{"formula": "Th2AsON", "sg": "Cmme", "xc": "DD-r2SCANH with spin-orbit coupling", "calculated E_gap [eV]": 1.29}
{"formula": "BIBO (bismuth triborate)", "xc": "HSE06", "calculated E_gap [eV]": 5.09, "observed": "band gap 4.55 eV (single crystal)"}
{"formula": "cubic Mg2NiGa", "sg": "#225", "xc": "r2SCAN", "calculated E_gap [eV]": 0.00}
{"formula": "monoclinic LiYb2Cl5", "sg": "#15", "xc": "r2SCAN", "calculated E_gap [eV]": 1.59}